1. rubidium mercury phosphide (RbHg4P3) (No. 166): GGA-PBEsol volume 25.4 Å³ per atom
2. Ag2CuAl6 (Immm): GGA-PBEsol lowest optical phonon at the zone centre (negative if imaginary) 93.21 cm⁻¹
3. Cd2Zn5Se7 (R3m): r²SCAN hole mass (harmonic mean over directions) 0.337 m_e
4. Ge2HfO8Si (No. 47): vdW-DF3-opt2 mean electron effective mass 0.30 electron masses
5. Cs2MoCl4IBr (I4mm): vdW-DF-C09 net magnetic moment 0.22 μB per atom
6. PdPtSSe3 (No. 12), P-1-type order, 46% pairs of dissimilar atoms: r²SCAN+D3(BJ) density 8.070 g/cm³, mean distance to the nearest neighbour 2.454 Å, lattice constant a 12.86 Å, lattice constant b 7.382 Å, lattice constant c 4.946 Å, β of the conventional cell 90.69 °
7. WTiPt2 intermetallic (No. 65): r²SCAN density of states within about 0.2 eV of the Fermi level 0.562 states/eV per atom, mean Fermi velocity 4.762 10⁵ m/s, shear modulus (Hill average) 137.6 GPa, Young's modulus (Hill average) 352.9 GPa, Poisson's ratio (Hill average) 0.282, longitudinal speed of sound in a polycrystal 5.170 km/s
8. Pu (No. 225): GGA-PBEsol (remark: not the ground state) net magnetic moment 4.35 μB per atom
9. TiW intermetallic (No. 123): r²SCAN density of states within about 0.4 eV of the Fermi level 1.470 states/eV per atom, energy relative to the Fd-3m order 146.6 meV/atom
10. Kr (No. 194): r²SCAN+D3(BJ) volume 46.3 Å³ per atom
11. RhCo6 intermetallic (No. 12), +1% (001) biaxial strain: GGA-PBEsol net magnetic moment 1.50 μB per atom
12. Fe3Co2Ni5 intermetallic (No. 156): MACE-MPA-0 (machine-learned potential) formation energy 0.02 eV per atom
13. strontium niobium iridium oxide (Sr2NbIrO6) (No. 225): HLE17 (remark: doubtful) mean electron effective mass 0.39 electron masses
14. PSeU (No. 129): LDA net magnetic moment 0.64 μB per atom [observed: PSeU (I4/mmm): saturation moment per atom = 0.3433 μB (5 K, spontaneous moment from easy-axis magnetisation)]
15. anti-CdI2-type CW2: r²SCAN+rVV10 volume 12.5 Å³ per atom
16. cesium sodium antimonide (CsNa2Sb) (No. 225): LDA formation energy -0.50 eV per atom
17. Mn2CuIn3 intermetallic (No. 123): LDA density of states within about 0.2 eV of the Fermi level 0.625 states/eV per atom, spin polarisation near the Fermi level -26.85 %, largest spin moment on one atom 3.238 μB
18. copper niobium oxide (CuNbO3) (No. 14), +1% (001) biaxial strain: GGA-PBEsol median energy of the optical transitions 3.116 eV, energy relative to the unstrained cell 1.540 meV/atom, mean in-plane stress, positive in tension 2.353 GPa
19. RuRhNiAg intermetallic (No. 35): HSE12s density of states within about 0.2 eV of the Fermi level 0.672 states/eV per atom, mean Fermi velocity 5.456 10⁵ m/s
20. yttrium silicide (Y3Si) (No. 166): SG4 density of states within about 0.2 eV of the Fermi level 1.490 states/eV per atom, mean Fermi velocity 2.443 10⁵ m/s
21. As2BaO8V (No. 12): MVS largest spin moment on one atom 1.017 μB
22. Mn2Ta5 intermetallic (No. 139): r²SCAN volume 17.0 Å³ per atom
23. Mg3Nb6O11 (P-3m1): PET-OMat-S (machine-learned potential) volume 12.2 Å³ per atom [observed: volume = 11.80 Å³/atom (diffraction)]
24. lanthanum copper nitride (LaCuN3) (No. 166): GGA-PBEsol formation energy 0.28 eV per atom